- CuBa2TeO6 (C2/m): r²SCAN+D3 (remark: the highest of several in any direction; with HSE06's ε∞) zone-centre longitudinal optic mode frequency 732 cm-1
- AlB2-type CrB2 (P6/mmm): HSE06+D3 c$_{33}$ 429 GPa, c$_{44}$ 194 GPa, c$_{66}$ 286 GPa; vs observed: C33 = 343.3 GPa (single crystal, 300 K, rectangular parallelepiped resonance), C44 = 143.1 GPa (single crystal, 300 K, rectangular parallelepiped resonance), C66 = 233.2 GPa (single crystal, 300 K, rectangular parallelepiped resonance)
- B3 beryllium sulfide: PET-OMat (a learned potential that was trained on PBE), at its own relaxed structure and not DFT's volume per atom 14 Å³ per atom
- rhombohedral chromium tribromide: r²SCAN+U+rVV10 (remark: the highest of several in any direction; with HSE06's ε∞) zone-centre longitudinal optic mode frequency 315 cm-1